Simulation summary

Formula & Space group & measured & Functional & Result \\
\hline
orthorhombic CdSiN$_{2}$ & Pna2$_{1}$ & - & derived from HSE06, and from the study of doping limits (r2SCAN, against HSE06's band edges) & energy difference between the n-type and p-type doping limits 2.58 eV \\
orthorhombic intermetallic Pr$_{2}$Ni$_{2}$Cd & Cmmm & Pr2Ni2Cd (P4/mbm): volume = 21.60 Å³/atom (diffraction) & r2SCAN meta-GGA & average volume per atom 22.4 Å^3/atom \\